Crystal & Space group & System & Functional & Remark & Highest zone-center phonon frequency [cm⁻¹] & lab value \\
\hline
Ag$_{2}$AuSb$_{3}$ & Amm2 & - & PET-OMat-S (machine-learned potential) & without LO-TO splitting & 137 & - \\
Be3ZnO4 & Amm2 & +2.25% uniaxial strain along [010] & PBE & without LO-TO splitting & 871 & - \\
SiGe & R$\bar{3}$m & - & r2SCAN & without LO-TO splitting & 476 & Si0.5Ge0.5 (diamond-type random alloy, Fd-3m): highest zone-centre phonon 490 cm⁻¹ (film, 300 K, Raman scattering) \\
CuK$_{2}$As & Cmcm & biaxially strained by -2.25% in the (001) plane & PBE & without LO-TO splitting & 269 & - \\
zinc-blende GaP & - & +2% (110) biaxial strain, out-of-plane dimension fixed & GFN1-xTB (tight binding) & without LO-TO splitting & 286 & unstrained GaP (zinc blende, F-43m): highest zone-centre phonon 367 cm⁻¹ (Raman spectroscopy) \\
Al$_{4}$P$_{3}$As & Amm2 & - & PET-OMat-S (machine-learned potential) & without LO-TO splitting & 418 & - \\
TlGaAlSb3 & Imm2 & - & SevenNet-0 (machine-learned potential) & without LO-TO splitting & 289 & - \\
B20 RuSi & - & - & PBEsol & without LO-TO splitting & 448 & - \\
half-Heusler CoTiAs & - & +1.5% shear deformation between [001] and [110] & PBEsol & without LO-TO splitting & 297 & - \\
Zn$_{2}$HgMgO$_{4}$ & P3m1 & - & PET-OMAD-S (machine-learned potential) & without LO-TO splitting & 589 & - \\
HgMg$_{5}$S$_{6}$ & P3m1 & - & PET-OMat-S (machine-learned potential) & without LO-TO splitting & 381 & - \\
wurtzite GaN & P6$_{3}$mc & - & PBE+D3(BJ) & without LO-TO splitting & 671 & highest zone-centre phonon 692 cm⁻¹ (300 K, inelastic x-ray scattering) \\